Al4 Co5 Mn1 [#123], neutral Co vacancy (V_Co) (site 1 of 3), 40-atom cell, μ_i = μ_i(pure element)
functional: MACE-MPA-0 (machine-learned potential)
defect formation enthalpy ΔH_f: 1.3 eV

SmOBr [P4/nmm]
functional: GGA-PBEsol
volume: 20 Å^3/atom
experiment: volume = 20.50 Å³/atom (diffraction)

TiSnS3Se, neutral S vacancy (site 4 of 6) in a sheet, 36-atom cell, from the pure elements
functional: HSE
defect formation enthalpy ΔH_f: 1.4 eV

Cd1 Cl1 O2 Sb1 [#11], (010) face, 10.0 Å thick
functional: HSE
surface energy γ: 0.4 J m⁻²

Al1 N1 Nb1 Ti1 [#187], neutral Ti interstitial (Tiᵢ), 32-atom cell, μ_i = μ_i(pure element)
functional: HSE
remark: doubtful: it includes the strain energy of another functional's geometry
defect formation enthalpy ΔH_f: 3.9 eV

Al3 Co2 Ti1 [#123], (110) face, 7.9 Å thick
functional: r²SCAN
density of states within about 0.2 eV of the Fermi energy: 0.421 states/eV per atom
spin polarization ratio near the Fermi energy: 2.63 %
largest single-site spin moment (m_max): 1.257 μ_B

α-GeSe [Pnma], Si substituting for Ge, 1 in 16
functional: rVV10
calculated maximum gap around the Fermi energy: 0.842 eV
calculated E_LUMO − E_HOMO: 0.842 eV
experiment: undoped GeSe (orthorhombic, Pnma): band gap = 1.16 eV

Ag1 Au1 Cu1 In3 [#12], (110) face, 4.7 Å thick
functional: vdW-DF-cx
remark: doubtful: it includes the strain energy of another functional's geometry
surface energy γ: 0.9 J m⁻²

Cu1 Ga1 O8 W2 [#15], P dopant on an O site (P_O) (next to 1 Cu and 2 W), sublattice concentration 1/32
functional: GGA-PBEsol
ΔE_sub: 5.4 eV

Cu1 Sc6 Te2 [#189]
functional: GGA-PBEsol
C33: 119.3 GPa
C44: 59.30 GPa
ν_H: 0.250
polycrystalline longitudinal sound velocity: 5.256 km s⁻¹
polycrystalline transverse sound velocity: 3.036 km s⁻¹
elastic Debye temperature θ_D: 362.9 K

LiGaSe2 [P-4m2]
functional: r²SCAN
volume: 23 Å^3/atom
experiment: LiGaSe2 (Pna21): volume = 22.98 Å³/atom (diffraction)

Al2 La1 Pd4 [#139]
functional: PET-OMat-S (machine-learned potential)
formation enthalpy: -0.8 eV atom⁻¹

P1 Sr1 [#189], Te dopant on a P site (Te_P) (site 1 of 2), sublattice concentration 1/18
functional: vdW-DF
remark: doubtful: a missing or small moment may come from starting with too little spin, or none
calculated maximum gap around the Fermi energy: 0.318 eV
calculated E_LUMO − E_HOMO: 0.000 eV

Al5 Ni1 Sc3 [#157], neutral Al vacancy (V_Al) (9-fold site), simulation box of 27 atoms
functional: r²SCAN
average nearest-neighbor outward relaxation at the defect site: -0.024 angstrom
maximum displacement of a host atom from its unrelaxed position: 0.056 angstrom

As2Se3 [C2/m], Ru substituting for As (6-fold site), 1 in 12
functional: r²SCAN+rVV10
remark: doubtful
c: 9.462 angstrom
relative change in volume per atom: -1.651 %

Fe1 S6 Ta3 [#182], Ru dopant on a Fe site (Ru_Fe), sublattice concentration 1/4
functional: optPBE-vdW
density of states within about 0.4 eV of the Fermi energy: 0.336 states/eV per atom
spin polarization ratio near the Fermi energy: 0.06 %
M_tot per cell: 1.532 μ_B
largest single-site spin moment (m_max): 0.397 μ_B